Calculated properties

AuSbCl7 (C2) / r2SCAN+D4 / mean atomic volume: 29 Å^3/atom
CsPdTl (P4/nmm) / r2SCAN / mean atomic volume: 35 Å^3/atom
KMoCl4 (P-1) / r2SCAN+rVV10 / mean atomic volume: 26 Å^3/atom
Ga5Al(BO3)6 (P-1) / r2SCAN / mean atomic volume: 8 Å^3/atom
CNSeI (Cmc21) / r2SCAN+D4 / mean atomic volume: 26 Å^3/atom
CsNbBr3Cl3 (R3m) / HSEsol / mean atomic volume: 36 Å^3/atom
LiCeOsSi2 (P4/nmm) / r2SCAN / mean atomic volume: 18 Å^3/atom
Sr(N3)2 (Fddd) / r2SCAN / mean atomic volume: 15 Å^3/atom
GdPdCu4 (F-43m) / r2SCAN / mean atomic volume: 15 Å^3/atom
CNBr (Pmmn) / r2SCAN+D4 / mean atomic volume: 22 Å^3/atom
Ba2Be2O3Te (R32) / PBE / mean atomic volume: 22 Å^3/atom
CsHPO3 (P-1) / r2SCAN+rVV10 / mean atomic volume: 18 Å^3/atom
PBrCl3 (Cm) / r2SCAN+D4 / mean atomic volume: 31 Å^3/atom
Y2Co3Si5 (C2/c) / r2SCAN / mean atomic volume: 15 Å^3/atom
RbHgSbSe3 (P21/c) / r2SCAN+rVV10 / mean atomic volume: 31 Å^3/atom [lab value: volume = 30.79 Å³/atom (diffraction)]
CaCl2-type CaBr2 (Pnnm) / PBE / mean atomic volume: 34 Å^3/atom [lab value: volume = 32.74 Å³/atom (diffraction)]